| Formula | Symmetry | System | expt. | Method | Average volume per atom [Å^3/atom] |
|---|---|---|---|---|---|
| Bi3Sn2Sc | R3m | - | - | r2SCAN+rVV10 | 33 |
| KBaLaTi2ReO9 | P3m1 | - | - | HSE06 | 12 |
| NiMgGe3As4 | P-1 | - | - | r2SCAN+rVV10 | 21 |
| Ti4MgRb4Te9 | R3m | - | - | r2SCAN | 33 |
| CoIBr | Cc | - | - | r2SCAN+U | 35 |
| Nb2SnKN5 | Pna21 | spin polarization neglected | - | r2SCAN | 18 |
| VAsO4F | P2/c | - | - | r2SCAN+U+rVV10 | 11 |
| Sb | Cmce | - | Sb (R-3m): volume 30.20 Å³/atom (diffraction) | r2SCAN+D4 | 32 |